AgCNS (Pnnm, no. 58); hybrid DFT (HSE06); a-axis length 7.201 angstrom; cell parameter along the b axis 11.48 angstrom; lattice parameter c 4.271 angstrom; mass per unit volume 3.121 g/cm3; average nearest-neighbour interatomic distance 1.546 angstrom; shortest bond length from C to its first coordination sphere 1.158 angstrom; vs experiment: a = 7.043, b = 11.219, c = 4.083 Å (diffraction, on the paper's own axes); AgCNS (C2/c): density 3.746 g/cm³
Sc4Ir3 (R-3m, no. 166); DFT (r2SCAN); a-axis length 4.518 angstrom; lattice parameter c 22.08 angstrom; mass per unit volume 9.655 g/cm3; average nearest-neighbour interatomic distance 2.747 angstrom
TaMnCoAl (F-43m, no. 216), at 3 GPa; DFT (r2SCAN); a-axis length 5.875 angstrom; mass per unit volume 10.54 g/cm3; average nearest-neighbour interatomic distance 2.544 angstrom; shortest bond length from Co to its first coordination sphere 2.544 angstrom; longest center-to-vertex distance in the Co coordination polyhedron 2.544 angstrom; (V − V0)/V0 -1.270 %
TlHHfF6 (P1, no. 1); DFT (PBEsol) (remark: doubtful); a-axis length 5.130 angstrom; cell parameter along the b axis 5.558 angstrom
Cd5OS4 (I-4m2, no. 119); DFT (r2SCAN); a-axis length 4.094 angstrom; lattice parameter c 27.63 angstrom; mass per unit volume 5.067 g/cm3; average nearest-neighbour interatomic distance 2.448 angstrom
Al2In2PAsSb2 (Cm, no. 8), -0.5% axial strain in the [100] direction; hybrid DFT (HSE06); a-axis length 14.21 angstrom; cell parameter along the b axis 4.280 angstrom; lattice parameter c 7.441 angstrom; mass per unit volume 4.716 g/cm3; average nearest-neighbour interatomic distance 2.539 angstrom; shortest bond length from In to its first coordination sphere 2.553 angstrom
Sr2Pd3Ge (R-3m); DFT (PBEsol); a-axis length 5.695 angstrom; lattice parameter c 12.63 angstrom; mass per unit volume 7.965 g/cm3; average nearest-neighbour interatomic distance 2.810 angstrom
K4InI3Br2 (C2/m, no. 12), +1% axial strain in the [010] direction; DFT (r2SCAN); a-axis length 15.38 angstrom; cell parameter along the b axis 6.973 angstrom; lattice parameter c 10.89 angstrom; mass per unit volume 3.257 g/cm3; average nearest-neighbour interatomic distance 3.362 angstrom; shortest bond length from In to its first coordination sphere 3.450 angstrom
InGa4Sb5 (R3m), at 3 GPa; DFT (r2SCAN); a-axis length 4.318 angstrom; lattice parameter c 53.05 angstrom; mass per unit volume 5.831 g/cm3; average nearest-neighbour interatomic distance 2.624 angstrom; shortest bond length from Ga to its first coordination sphere 2.603 angstrom; longest center-to-vertex distance in the Ga coordination polyhedron 2.632 angstrom
4H-silicon carbide, +2.4% axial strain in the [11-20] direction; DFT (r2SCAN); a-axis length 3.084 angstrom; lattice parameter c 10.06 angstrom; mass per unit volume 3.170 g/cm3; average nearest-neighbour interatomic distance 1.886 angstrom; shortest bond length from Si to its first coordination sphere 1.885 angstrom; longest center-to-vertex distance in the Si coordination polyhedron 1.906 angstrom; vs experiment: unstrained SiC (4H, P63mc): a = 3.073, c = 10.115 Å, density 3.2 g/cm³
CsBeCl3 (Cmc21); DFT (r2SCAN); a-axis length 7.158 angstrom; cell parameter along the b axis 13.89 angstrom; lattice parameter c 5.917 angstrom; mass per unit volume 2.804 g/cm3; average nearest-neighbour interatomic distance 2.304 angstrom; ⟨dNN⟩ for Cl 2.011 angstrom
Sc2S (P4/nmm, no. 129); DFT (r2SCAN); a-axis length 3.662 angstrom; lattice parameter c 9.176 angstrom; mass per unit volume 3.292 g/cm3; average nearest-neighbour interatomic distance 2.546 angstrom